orthorhombic cesium lead bromide, +2% uniaxial strain along [100], other dimensions held by r2SCAN+rVV10 => computed E_g (direct) 3.369 eV
CrB-type calcium monosilicide by r2SCAN meta-GGA (remark: doubtful) => ⟨v_F⟩ 3.609 10⁵ m/s
SnCdS2 [R-3m] by DFT (PBE) (remark: doubtful: it includes the strain energy of another functional's geometry) => heat of formation -0.44 eV atom⁻¹
CoNiSi4 [R-3m], +3% uniaxial strain along [0001], other dimensions held by rev-vdW-DF2 => DOS within ~0.2 eV of E_F 0.208 states/eV per atom, E_strained − E_unstrained 9.227 meV atom⁻¹, uniaxial stress (+ tensile, − compressive) 7.375 GPa
VMoN2 [P4/mmm], at 6 GPa by DFT (PBEsol) => length of lattice vector a 2.957 Å, lattice parameter c 4.163 Å, mass density 7.976 g/cc, avg. NN distance r_NN 2.082 Å, minimum first-shell coordination distance d_min of Mo 2.082 Å, longest Mo bond length in the first coordination shell 2.091 Å
In3Cu3Sb2 [Pmm2] by DFT (PBE) => DOS within ~0.2 eV of E_F 0.432 states/eV per atom
SnIn2GeO6 [R3] by SevenNet-l3i5 (machine-learned potential) => B_0 125 GPa
Cu2PtO2 [C2/c] by DFT (PBEsol) => volume per atom 12.2 A^3/atom
germanium telluride (GeTe) [P6_3mc] by DFT-LDA => heat of formation 0.11 eV atom⁻¹ [measured: GeTe (R3m): formation enthalpy = -7.8 kcal/mol (298 K)]
titanium nitride (TiN) by r2SCAN meta-GGA => DOS within ~0.2 eV of E_F 0.408 states/eV per atom, ⟨v_F⟩ 7.311 10⁵ m/s
TaNbN2 [Imm2] by revPBE => wavenumber of the lowest-lying optical phonon at the Brillouin zone centre (negative if imaginary) 187.0 1/cm
ordered Ge0.3Si0.7 [R3m], +1.6% biaxial strain in the (010) plane, other dimensions held by DFT (PBEsol) (remark: doubtful: the gap is so narrow that the bands may be inverted) => CBM effective mass 0.27 m_e
germanium nitride (Ge3N4) [I-43d] by DFT (PBE) => CBM effective mass 0.22 m_e
tungsten trioxide (WO3) [P-42_1m], +2% biaxial strain in the (001) plane, other dimensions held by DFT (PBE) => computed E_g (direct) 1.569 eV [measured: unstrained WO3 (P21/c): smallest direct gap = 3.5 eV (direct optical gap, photoelectrochemical)]
TiMo [Cmmm], +1% uniaxial strain along [010] by SevenNet-l3i5 (machine-learned potential) => E_strained − E_unstrained 0.659 meV atom⁻¹, uniaxial stress (+ tensile, − compressive) 1.319 GPa
tetragonal PbTiO3 [P4mm], +2.4% biaxial strain in the (001) plane by DFT (PBEsol) => mean clamped-ion dielectric constant 7.568, n_∞ (orientational average) 2.751 [measured: unstrained PbTiO3 (P4mm): electronic permittivity = 7 (300 K), refractive index = 2.668 (ceramic, at 633 nm, 300 K, ellipsometry)]
Cu2O [Pn-3m], +1.2% biaxial strain in the (001) plane by DFT-LDA => computed E_g (direct) 0.621 eV [measured: unstrained Cu2O (Pn-3m): band gap = 2.1 eV (direct)]
SrNi2As2 [I4/mmm] by DFT (PBEsol) => mass density 6.853 g/cc, avg. NN distance r_NN 2.527 Å, length of lattice vector a 4.117 Å, lattice parameter c 10.15 Å, average distance from the Ni site to its 4 nearest neighbors 2.351 Å [measured: a = 4.137, c = 10.188 Å (ThCr2Si2-type tetragonal, single crystal, 124 K, single-crystal x-ray diffraction)]
PbY2Ta2O9 [I4/mmm], at 4 GPa by vdW-DF-cx => computed E_g (direct) 2.416 eV
Al8PAs7 [Pm] by PET-OMAD-S (machine-learned potential) (remark: without LO-TO splitting) => highest-frequency Γ mode without LO–TO splitting 414 1/cm
SiGeC4As8 [P-43m] by DFT (PBE) => heat of formation 1.54 eV atom⁻¹
normal spinel manganese gallate, -3% uniaxial strain along [110] by DFT (PBEsol) => mass density 5.783 g/cc, avg. NN distance r_NN 1.993 Å, minimum first-shell coordination distance d_min of Mn 2.005 Å, longest Mn bond length in the first coordination shell 2.011 Å, mean transverse strain ε_trans 0.988 %
W3HfS8 [P-6m2], -2% biaxial strain in the (0001) plane by GFN1-xTB (tight binding) => E_strained − E_unstrained 9.866 meV atom⁻¹, mean in-plane stress σ_∥ (positive = tensile) -4.522 GPa
Nb2CN [P4/mmm] by PET-OMat-S (machine-learned potential) => configurational energy (R-3m ordering taken as zero) 52.05 meV atom⁻¹
bismuth chloride (BiCl3), 2D slab, -1.6% uniaxial strain in its plane, at right angles to a shortest lattice vector by HSE06 hybrid DFT => E_vac − E_CBM 4.22 eV
Ru7Rh [Amm2], +1.2% shear strain between [001] and [100] by GFN1-xTB (tight binding) => E_strained − E_unstrained 0.841 meV atom⁻¹, shear stress σ_s 1.589 GPa
Li2Sr6SbAsO12 [R-3], -0.8% biaxial strain in the (11-20) plane by HSE06@PBE => computed VBM–CBM gap 4.97 eV
ordered HfSe1.5S0.5, 2D slab, -1.6% uniaxial strain along a shortest lattice vector by PBE0@PBE => computed E_g (direct) 1.884 eV
Ti6GaBSb [P-6], -1% uniaxial strain along [0001] by DFT-LDA => DOS within ~0.2 eV of E_F 0.681 states/eV per atom
zinc germanium nitride (ZnGeN2) [P-6m2], at 8 GPa by PBE+D3(BJ) => DOS within ~0.2 eV of E_F 0.302 states/eV per atom
Mg2SnSiN4 [I-4] by HSE06@PBE => computed E_g (direct) 3.510 eV
Cd3ZnSe2Te2 [Cm], -3% uniaxial strain along [001] by GLLB-SC => harmonic average of the effective mass of holes over crystal directions 0.221 m_e